According to PBEsol, SbRuO3 [Pm-3m] has a refractive index at 193 nm of 1.603 and a k (193 nm) of 2.106.

Experiment gives Pu2O3 (P-3m1) an ordered moment of 0.6 μB (for Pu, below 19 K, by neutron diffraction, on a polycrystal). According to HSE06, Pu2O3 [P-3m1, #164] (+3.6% uniaxial strain parallel to [11-20]) has a maximum spin magnetic moment on a single atom of 4.281 μ_B.